Calculated properties

| formula | space group | system | measured | theory | calculated bandgap [eV] |
|---|---|---|---|---|---|
| Sn3SSe5 | R3 | +1.2% shear strain between [1-100] and [11-20] | unstrained Sn3SSe5 (alloy, P-3m1): optical gap = 1.41 eV (300 K, piezoreflectance) | evGW0@r²SCAN | 1.52 |
| 4H-SnS2 | #186 | ε = -3.6% along [11-20], all other strain components zero | unstrained SnS2 (4-layer polytype, P63mc): band gap = 2.22 eV (optical absorption) | HSEsol | 1.79 |
| monoclinic Sr4BaN2Se2 | #12 | - | - | r²SCAN+D3(BJ) | 1.10 |
| C15b Ni5Hf | - | - | - | DFT (LDA) | 0.00 |
| SnFBr | C2/m | at 2 GPa | - | mTASK | 3.42 |
| Li4TiSnN4 | C2/m | - | - | TASK | 2.07 |
| Fe2B | C2/m | - | Fe2B (I4/mcm): band gap = 0 eV (a metal, no gap) | PBEsol+DMFT | 0.00 |
| Pd2B | C2/m | - | - | HSEsol | 0.00 |
| GeC7 | P-43m | - | - | hybrid DFT (HSE06) | 3.48 |
| tetragonal hafnium rhodium copper silicide HfRhCuSi2 | #119 | - | - | HSE12 | 0.00 |
| triclinic CaGeTe2 | #1 | - | - | hybrid DFT (HSE06) | 1.28 |
| GeSi3O8 | Pmmm | - | - | DFT-PBEsol | 3.90 |
| monoclinic BiBaBS4 | #12 | - | band gap = 2.34 eV (experimental value quoted from Geng et al.) | B3PW91 | 3.21 |
| orthorhombic ZrHfCN | #51 | - | - | HISS | 0.00 |
| orthorhombic lead titanium oxide PbTi2O5 | #59 | under an applied pressure of 3 GPa | - | GW (G0W0@PBE) | 3.96 |
| LuHfNbO6 | P-31c | - | - | hybrid DFT (HSE06) | 5.08 |
| tetragonal ScPt2Sn intermetallic | #123 | - | - | hybrid DFT (HSE06) | 0.00 |
| Ti2GaS | R3m | - | - | DFT-PBEsol | 0.00 |
| tetragonal TiHfN2S | #107 | - | - | HISS+SOC | 2.18 |
| YFe2P2 | I4/mmm | - | - | DFT (r2SCAN) | 0.00 |
| tetragonal Hf2RuZn intermetallic | #123 | - | - | DFT-PBEsol | 0.00 |
| orthorhombic barium cadmium fluoride BaCdF4 | #63 | constrained to the BaMgF4 lattice | - | hybrid DFT (HSE06) | 5.86 |
| monoclinic Bi2O3 | - | (001)-plane biaxial strain: +1.6% | unstrained Bi2O3 (P21/c): band gap = 2.8 eV (approximate) | optB88-vdW | 2.34 |
| rock-salt PbTe | #225 | [110] axis strained uniaxially by +0.75% | unstrained PbTe (cubic, Fm-3m): band gap = 0.29 eV (300 K) | DSH | 0.94 |